| compound | space group | system | experimental value | method | calculated band gap [eV] |
|---|---|---|---|---|---|
| rock-salt SrTe | Fm-3m | at 1 GPa | SrTe (Fm-3m) at ambient pressure: smallest direct gap = 3.6 eV (optical spectroscopy) | GW (G0W0@PBE) | 2.66 |
| lithium carbide LiC | No. 71 | - | - | HSE06@PBE | 4.67 |
| SiSn | No. 186 | +1.5% biaxial strain in the (0001) plane | - | DFT-r2SCAN | 0.20 |
| SrGaSiH | No. 156 | on the lattice of BaGaSiH | - | GW (G0W0@LDA) | 0.92 |